First-principles data

Formula; Space group; experiment; Theory; Remark; Energy of formation [eV per atom]
Ir3Au; P4/mmm; -; PET-OMat-S (machine-learned potential); -; 0.18
NbMnNi2; I4/mmm; -; OFR2; doubtful: it includes the strain energy of another functional's geometry; -0.18
Sm2Cu2In; Cmmm; -; GGA-PBEsol; -; -0.29
CdHg4Se3Te2; Cm; -; LDA; doubtful: it includes the strain energy of another functional's geometry; -0.20
CsKH2Br4; #97; -; OFR2; -; -1.20
Cd2LaPt; #63; -; r²SCAN; -; -0.76
Sn2VTe4; P-1; -; HSE; doubtful: it includes the strain energy of another functional's geometry; -0.37
In2PdAu3Sn3; #156; -; vdW-DF2; doubtful: it includes the strain energy of another functional's geometry; -0.01
UCuC2; P4/nmm; -; HSE; doubtful; -0.12
B11 TiAg; P4/nmm; formation enthalpy = -3.199 kJ/mol (powder, direct synthesis calorimetry); GGA-PBEsol; -; -0.08
Nb2PtNi3; #25; -; SCAN; doubtful: it includes the strain energy of another functional's geometry; -0.38
CrGaF6; #143; -; HSE; -; -2.91